- Mo₅N₇W₂ in P6̄m2, biaxially strained by +3% in the (0001) plane: DFT-r2SCAN average volume per atom 10.6 Å3/atom
- BInNSb in R3m: DFT-PBEsol average volume per atom 17.1 Å3/atom
- RhBi2 in P21/c, +1.5% biaxial strain in the (001) plane: DFT-PBEsol average volume per atom 24.6 Å3/atom [lab value: unstrained RhBi2 (P21/c): volume 24.14 Å³/atom (diffraction)]
- ZnGeN2 in R3m: DFT-PBE average volume per atom 12.1 Å3/atom [lab value: ZnGeN2 (Pna21): volume 11.40 Å³/atom (diffraction)]
- ordered AlTe₀.₅Se₀.₅ in Cm: optB88-vdW average volume per atom 29.0 Å3/atom
- MoSn₂ in P6₂22: DFT (LDA) average volume per atom 19.0 Å3/atom
- AuCuSn₂ in P3̄m1: RPBE average volume per atom 22.3 Å3/atom
- CsInO₂ in P6₃/mmc, external pressure of 16 GPa: DFT-PBEsol average volume per atom 14.7 Å3/atom
- LaNd₃O₁₄Zr₄ in R3̄m, biaxially strained by -3% in the (112̄0) plane: DFT-PBEsol average volume per atom 13.2 Å3/atom
- O₂SnZn in P4mm: DFT (LDA) average volume per atom 15.8 Å3/atom
- AgIn in P4/mmm: PET-OMat-S (machine-learned potential) average volume per atom 21.0 Å3/atom
- mixed-valence perovskite AuCsI₃: PET-OMat-S (machine-learned potential) average volume per atom 45.2 Å3/atom [lab value: volume 41.49 Å³/atom (297 K, diffraction)]
- ordered Sn₀.₂Si₀.₈C in R3m: GFN1-xTB (tight binding) average volume per atom 11.7 Å3/atom
- cubic Mg₂Sn: DFT (LDA) average volume per atom 25.0 Å3/atom [lab value: volume 25.80 Å³/atom (diffraction)]
- W2S3Te in P3m1, -1.2% uniaxial strain along [1-100]: SevenNet-l3i5+D3(BJ) (machine-learned potential) average volume per atom 19.0 Å3/atom
- Ge₈Mo₂NbW in Pmmm, +2% axial strain in the [100] direction: DFT-PBEsol average volume per atom 15.3 Å3/atom
- Na₂S in P6₃/mmc: MACE-MPA-0+D3(BJ) (machine-learned potential) average volume per atom 19.4 Å3/atom [lab value: Na2S (Fm-3m): volume 23.39 Å³/atom (diffraction)]
- GaO₄P in I4̄: PBE+D3(BJ)-ATM average volume per atom 14.8 Å3/atom [lab value: GaO4P (P3121): volume 12.74 Å³/atom (293 K, diffraction)]
- MoN₃Ti₂ in P3̄m1: PET-OMAD-S (machine-learned potential) average volume per atom 9.5 Å3/atom
- GeSi3O8 in C2/m: SevenNet-0+D3(BJ) (machine-learned potential) average volume per atom 8.3 Å3/atom
- C₃Si₇ in I4̄m2: DFT-r2SCAN average volume per atom 14.7 Å3/atom
- C₆Nb₃Ta₂V in C2/m, biaxially strained by +2.25% in the (100) plane: DFT-PBEsol average volume per atom 11.1 Å3/atom
- C₆NbTa₅ in P3̄m1: DFT-PBEsol average volume per atom 11.0 Å3/atom
- GeO₈SiZr₂ in I4̄: DFT-PBEsol average volume per atom 10.1 Å3/atom
- NiAs-type CrAs in P63/mmc: SevenNet-l3i5 (machine-learned potential) average volume per atom 16.3 Å3/atom [lab value: CrAs (Pnma): volume 15.57 Å³/atom (diffraction)]
- PbPd₃Se₄ in Pmmm: DFT (LDA) average volume per atom 23.4 Å3/atom
- Eu₂IrO₆Sr in Fm3̄m: MACE-MPA-0 (machine-learned potential) average volume per atom 15.3 Å3/atom
- TiP in Fm-3m: DFT-r2SCAN average volume per atom 15.5 Å3/atom
- ordered K₀.₈Na₀.₂Cl in R3̄m: DFT-PBE average volume per atom 30.4 Å3/atom
- O₃Se₃W₂ in Cmm2, external pressure of 4 GPa: DFT-r2SCAN average volume per atom 21.5 Å3/atom
- GdTaO4 in P2/c, +3% biaxial strain in the (100) plane: DFT-PBEsol average volume per atom 12.9 Å3/atom [lab value: unstrained GdTaO4 (P2/c): volume 12.61 Å³/atom (diffraction)]
- LaPt₅ in P6/mmm: DFT-PBE average volume per atom 19.0 Å3/atom [lab value: volume 18.42 Å³/atom (diffraction)]